DFT results

PBE run on Ti3Si3S2O2 in C2 finished: mass per unit volume = 3.659 g/cc, mean distance to the closest neighbouring atom = 2.037 Å, a = 9.503 Å, cell parameter along the b axis = 6.395 Å, c = 5.397 Å, cell angle beta (conventional cell) = 116.3 deg
PBEsol run on trigonal AlN2Ti in P3m1 finished: mass per unit volume = 3.803 g/cc, mean distance to the closest neighbouring atom = 1.921 Å, a = 3.164 Å, c = 15.54 Å, ⟨d⟩ from the Ti site to its 4 NNs = 1.973 Å
PBE+D3(BJ) run on CuSnO2 in P4mm finished: mass per unit volume = 5.894 g/cc, mean distance to the closest neighbouring atom = 2.034 Å, a = 3.858 Å, c = 4.056 Å, ⟨d⟩ from the Cu site to its 4 NNs = 1.959 Å
PBE run on orthorhombic Ba2NbO6Sc in Amm2 finished: mass per unit volume = 5.774 g/cc, mean distance to the closest neighbouring atom = 2.151 Å, a = 8.321 Å, cell parameter along the b axis = 5.916 Å, c = 5.942 Å, ⟨d⟩ from the Nb site to its 6 NNs = 2.052 Å
PBE run on Cu2SnPAs in P4mm finished: mass per unit volume = 5.782 g/cc, mean distance to the closest neighbouring atom = 2.531 Å, a = 3.770 Å, c = 7.108 Å, ⟨d⟩ from the Sn site to its 5 NNs = 2.878 Å
PBEsol run on monoclinic CdHg4Se6Zn in Cm finished: mass per unit volume = 7.313 g/cc, mean distance to the closest neighbouring atom = 2.560 Å, a = 7.394 Å, cell parameter along the b axis = 12.80 Å, c = 7.399 Å, cell angle beta (conventional cell) = 109.4 deg
PBE+D3(BJ) run on monoclinic HORb in P2_1/m finished: mass per unit volume = 3.350 g/cc, mean distance to the closest neighbouring atom = 1.577 Å, a = 4.177 Å, cell parameter along the b axis = 4.172 Å, c = 6.025 Å, cell angle beta (conventional cell) = 104.6 deg; vs observed: density 3.203 g/cm³ (284 K)
r2SCAN run on AgAlSSe in R3m finished: mass per unit volume = 4.356 g/cc, mean distance to the closest neighbouring atom = 2.317 Å, a = 4.024 Å, c = 20.05 Å, ⟨d⟩ from the Al site to its 4 NNs = 2.430 Å
PBEsol run on orthorhombic GeHf3O8 in Amm2 finished: mass per unit volume = 9.557 g/cc, mean distance to the closest neighbouring atom = 1.953 Å, a = 3.537 Å, cell parameter along the b axis = 6.890 Å, c = 10.49 Å, ⟨d⟩ from the Ge site to its 4 NNs = 1.902 Å
PBE+D3(BJ) run on trigonal PtS2Se2Sn in P3m1 finished: mass per unit volume = 6.968 g/cc, mean distance to the closest neighbouring atom = 2.546 Å, a = 3.710 Å, c = 10.71 Å, ⟨d⟩ from the Pt site to its 6 NNs = 2.469 Å
PBEsol run on rhombohedral AlN5Y4 in R-3m finished: mass per unit volume = 5.736 g/cc, mean distance to the closest neighbouring atom = 2.342 Å, a = 3.348 Å, c = 40.50 Å, ⟨d⟩ from the Y site to its 6 NNs = 2.394 Å
r2SCAN run on trigonal C2PtRb2 in P-3m1 finished: mass per unit volume = 4.930 g/cc, mean distance to the closest neighbouring atom = 2.164 Å, a = 5.400 Å, c = 5.203 Å, ⟨d⟩ from the Rb site to its 9 NNs = 3.396 Å; vs observed: a = 5.369, c = 5.224 Å (diffraction)
PBE run on orthorhombic AlGaIn2N4 in Fmm2 finished: mass per unit volume = 5.902 g/cc, mean distance to the closest neighbouring atom = 1.986 Å, a = 6.726 Å, cell parameter along the b axis = 13.52 Å, c = 9.463 Å, ⟨d⟩ from the N site to its 4 NNs = 2.065 Å
PBEsol run on monoclinic AlLaO7Si2 in C2 finished: mass per unit volume = 4.349 g/cc, mean distance to the closest neighbouring atom = 1.724 Å, a = 6.737 Å, cell parameter along the b axis = 8.345 Å, c = 4.592 Å, cell angle beta (conventional cell) = 98.79 deg
PBE run on orthorhombic F4Fe3O2 in Pmn2_1 (remark: not the ground state) finished: mass per unit volume = 4.258 g/cc, mean distance to the closest neighbouring atom = 1.991 Å, a = 9.306 Å, cell parameter along the b axis = 4.806 Å, c = 4.805 Å, ⟨d⟩ from the Fe site to its 6 NNs = 2.059 Å
PBE run on spinel CdGa2O4, under uniaxial strain of +2% in the [110] direction finished: mass per unit volume = 6.255 g/cc, mean distance to the closest neighbouring atom = 2.045 Å, minimum first-shell distance around Ga = 2.023 Å, longest Ga–X distance (X = first-shell neighbor) = 2.058 Å, strain averaged over the two transverse directions = -0.696 %; vs observed: unstrained CdGa2O4 (spinel, Fd-3m): density 6.62 g/cm³ (X-ray density)